Simulation summary

## wurtzite indium phosphide
r²SCAN+rVV10 results
shear modulus: 33 GPa
Young's modulus: 86 GPa
observed: InP (F-43m): shear modulus = 34.3 GPa (isotropic average of measured elastic constants); InP (zincblende, F-43m): Young's modulus = 92 GPa (single crystal, 300 K, any direction within (111) plane, derived from measured elastic constants, ultrasound velocity)

## rock-salt scandium monosulfide
r²SCAN results
shear modulus: 58.9 GPa
Young's modulus: 149 GPa